Calculated properties

HSE gives 2H-SnS2 (P-3m1) a theoretical direct band gap of 2.72 eV. As measured, it has a smallest direct gap of 2.88 eV (CdI2 type, single crystal, forbidden direct transitions, optical absorption).
HSE gives CsAgTe (P63/mmc) a theoretical direct band gap of 1.46 eV and a bandgap calculated with spin–orbit coupling (SOC) of 1.26 eV.
HSE predicts that hexagonal B2 Be1 C1 N4 (P-6) has a theoretical direct band gap of 3.42 eV, a mass density of 1.82 g cm⁻³ and an energy above the convex hull of competing phases of -15 meV atom⁻¹.
HSE gives pyrochlore In2Ge2O7 a theoretical direct band gap of 3.12 eV and a bandgap calculated with spin–orbit coupling (SOC) of 3.09 eV. As measured, In2Ge2O7 (C2/m) has a band gap of 4.43 eV.
HSE06+D3 predicts that rhombohedral Mo1 Te2 (R3m) has a theoretical direct band gap of 1.66 eV, a bandgap calculated with spin–orbit coupling (SOC) of 0.88 eV, a mass density of 8.43 g cm⁻³ and an energy above the convex hull of competing phases of 8 meV atom⁻¹. Experimentally, Mo1 Te2 (2H) has a band gap of 1.0 eV (bulk, approximate value). Experimentally, Mo1 Te2 (P63/mmc) has a density of 7.7 g/cm³. Experimentally, Mo1 Te2 (P63/mmc) has a smallest direct gap of 1.03 eV (room-temperature photoluminescence).
HSE predicts that tetragonal Al3 In2 Sb5 (I-4m2) has a theoretical direct band gap of 1.43 eV and a bandgap calculated with spin–orbit coupling (SOC) of 1.19 eV.
HSE06+D3 predicts that wurtz-stannite AgCd2GaS4 has a theoretical direct band gap of 2.32 eV, a mass density of 4.85 g cm⁻³ and an energy above the convex hull of competing phases of 0 meV atom⁻¹. When it is measured, the band gap is 2.28 eV (single crystal, 297 K, optical absorption edge) and the density is 4.7557 g/cm³ (orthorhombic, X-ray density).
HSE gives trigonal Ag1 Bi1 S2 Se1 Sn1 (P3m1) a theoretical direct band gap of 0.91 eV.
HSE predicts that rhombohedral Cl3 Lu1 (R-3c) has a theoretical direct band gap of 6.45 eV.
HSE predicts that tetragonal Ag2 Si1 Te4 Zn1 (I-4) has a theoretical direct band gap of 1.52 eV.
HSE predicts that Ti3Sn7O20 (Cmmm) has a theoretical direct band gap of 3.70 eV.
HSE06+D3 gives orthorhombic Ba1 Cu2 O4 (Fmmm) a theoretical direct band gap of 3.05 eV, a bandgap calculated with spin–orbit coupling (SOC) of 2.71 eV, a mass density of 5.17 g cm⁻³ and an energy above the convex hull of competing phases of 31 meV atom⁻¹.
HSE predicts that BeThN2 (R-3m) has a theoretical direct band gap of 3.97 eV and a bandgap calculated with spin–orbit coupling (SOC) of 3.06 eV.
r²SCAN+U gives VWO4 (Pnc2) a theoretical direct band gap of 0.35 eV.
HSE predicts that orthorhombic Ca4 Mg1 S5 (Immm) has a theoretical direct band gap of 3.78 eV.
HSE predicts that trigonal Al2 S2 Se2 V1 (P-3m1) has a theoretical direct band gap of 1.70 eV and a bandgap calculated with spin–orbit coupling (SOC) of 1.53 eV.